Compound; Space group; Case; Method; Remark; Result; experimental value
tetragonal SrMg2Sn2; I4/mmm; uniaxial ε_[110] = +2.4%, ε_⊥ = 0; DFT (PBEsol); -; "DOS within ~0.2 eV of E_F 0.375 states/eV per atom; energy relative to the unstrained structure 2.844 meV per atom; uniaxial stress σ (positive in tension) 1.351 GPa"; -
α-quartz GeO2; P3121; +1.6% uniaxial strain along [1-100]; MACE-MPA-0+D3(BJ) (machine-learned potential); -; volume per atom 14 Å^3/atom; unstrained GeO2 (P3221): volume 13.53 Å³/atom (diffraction)
hexagonal SrAuSb; P-6m2; -; BEEF-vdW; -; formation energy -0.9 eV/atom; -
rhombohedral TiV2MoO6; R3; biaxial ε_∥ = +1.2%, (11-20) plane; HSE06 hybrid DFT; doubtful; largest atomic spin magnetic moment 2.252 μB; -
tetragonal SrAgSi3; I4mm; biaxial ε_∥ = +2.4%, (110) plane; PET-MAD-S 1.6 (machine-learned potential); -; minimum optical phonon frequency ω_min at the Γ point (imaginary modes negative) 80.17 1/cm; -
rhombohedral Cd4STe3; R3m; -; B1WC; -; computed min. direct gap 1.015 eV; -
trigonal LiInRuH6; P312; -; DFT-LDA; -; "reciprocal of the direction-averaged inverse hole effective mass 1.250 m_0; second-order elastic constant C11 151.5 GPa; second-order elastic constant C12 83.55 GPa; second-order elastic constant C13 8.89 GPa; second-order elastic constant C33 54.80 GPa"; -
tetragonal AgAl3As2Te2; P-4m2; -; DFT (PBEsol); -; minimum optical phonon frequency ω_min at the Γ point (imaginary modes negative) 31.65 1/cm; -
GaAlNP; Pmc21; at 3 GPa; HSE06 hybrid DFT; -; computed electronic band gap 1.1 eV; -
hexagonal LiSrAs; P6_3/mmc; -; DFT-LDA; -; formation energy -1.1 eV/atom; -
WCu3; Pmm2; -; BEEF-vdW; -; volume per atom 13 Å^3/atom; -
trigonal In3N2P; P3m1; -; r2SCAN meta-GGA; -; "a-axis lattice constant 3.736 Å; c lattice constant 18.43 Å; density 6.016 g cm⁻³; average distance from each atom to its closest neighbor 2.246 Å; shortest In–X distance (X in the first shell) 2.163 Å; largest In–ligand distance in the first coordination shell 2.509 Å"; -